Crystal	Space group	System	Method	Remark	Result	measured
Ba4Nb2O9	P63/m	biaxial ε∥ = +2.4%, (0001) plane	PBE0	-	theoretical smallest direct gap 5.911 eV	-
CuSbF4	Cmmm	pressurized to 6 GPa	DFT-PBEsol	doubtful	lattice constant b 6.590 Å; lattice constant c 3.681 Å; shortest distance from Cu to its first shell of neighbours 1.982 Å; longest distance from Cu to its first shell of neighbours 2.231 Å	-
Ca2WVO6	P21/c	-	PBE+U	-	net magnetic moment 0.00 μB per atom	-
WTe2	-	freestanding sheet	MACE-MPA-0 (machine-learned potential)	without LO-TO splitting	highest zone-center phonon frequency 234 cm⁻¹	-
SiC	P63/mmc	-	DFT-PBE	-	density of states within about 0.2 eV of the Fermi level 0.111 states/eV per atom	-
ordered In0.5Ga0.25Al0.25O	P-3m1	-	SevenNet-l3i5 (machine-learned potential)	-	bulk modulus 113 GPa	-
Mg2LaTe3F	P-6m2	biaxial ε∥ = +0.8%, (0001) plane	DFT-PBEsol	-	volume 25.0 Å³ per atom	-
cubic Laves phase SrAl2	-	-	DFT-r2SCAN	-	density 3.332 g/cm³; mean distance to the nearest neighbour 3.090 Å; lattice constant a 8.265 Å; mean distance from the Sr site to its 16 nearest neighbours 3.464 Å	a = 8.325 Å; SrAl2 (orthorhombic, Imma): density 3.12 g/cm³
2H-SnS2	P-3m1	biaxial ε∥ = -2.4%, (0001) plane	GW (G0W0 from PBE)	-	theoretical smallest direct gap 2.734 eV	unstrained SnS2 (CdI2 type, P-3m1): smallest direct gap 2.88 eV (single crystal, forbidden direct transitions, optical absorption)
WFe2Al	I4/mmm	-	LAK	-	net magnetic moment 0.00 μB per atom	-
pyrargyrite (Ag3SbS3)	R3c	pressurized to 0.5 GPa	DFT-PBE	without LO-TO splitting	highest zone-center phonon frequency 323 cm⁻¹	Ag3SbS3 (R3c) at ambient pressure: highest zone-centre phonon 322 cm⁻¹ (powder, 77 K, infrared absorption)
Ga5AlSb6	Cm	-	PET-OMat-S (machine-learned potential)	-	lowest optical phonon at the zone centre (negative if imaginary) 42.33 cm⁻¹	-
MgHgAsBr	P3m1	-	DFT-PBE	-	formation energy -0.46 eV per atom	-
ordered Cd0.75Zn0.25Te	Cm	biaxial ε∥ = +1.5%, (001) plane	DFT-PBEsol	-	theoretical band gap 0.63 eV	-
SbAlSe2Te	R3m	lattice fixed to that of SbScSe2Te	PBE+D3(BJ)	without LO-TO splitting	highest zone-center phonon frequency 298 cm⁻¹	-
ZnBe2N2	P-3m1	-	DFT-PBEsol	-	static dielectric constant 28.8	-